Calculated properties

* tetragonal CZGSe [#82]: HSE06 volume 22.1 Å³ per atom; vs measured: Cu2ZnGeSe4 (I-42m): volume = 21.73 Å³/atom (diffraction)
* tetragonal Ir10NiPt [#139]: HSE06 volume 13.8 Å³ per atom
* tetragonal zircon BVO [#141]: r2SCAN volume 14.3 Å³ per atom; vs measured: volume = 14.63 Å³/atom (diffraction)
* hexagonal AgCuSi [#187]: r2SCAN+D3(BJ) volume 14.3 Å³ per atom
* rhombohedral Cs4BeBi2 [#166]: PBEsol volume 50.3 Å³ per atom
* Pb2HfGeN4 [Cm]: OFR2 volume 16.1 Å³ per atom
* orthorhombic aluminium niobate [#30]: PBEsol volume 10.1 Å³ per atom
* hexagonal ordered W0.5Mo0.5S2 [#187]: BEEF-vdW volume 19.5 Å³ per atom
* tetragonal Ti6Nb2PdPt3 [#107]: PET-OMAD-S (machine-learned potential) volume 15.7 Å³ per atom
* trigonal Be3Zn5S7Se [#156]: PET-MAD-S 1.6 (machine-learned potential) volume 18.0 Å³ per atom
* tetragonal magnesium boron nitride [#123], initialized in the P4/mmm phase: rSCAN volume 10.6 Å³ per atom; vs measured: Mg3BN3 (P63/mmc): volume = 12.46 Å³/atom (diffraction)
* monoclinic Be3Mg2CdSe6 [#5]: PET-MAD-S 1.6 (machine-learned potential) volume 21.8 Å³ per atom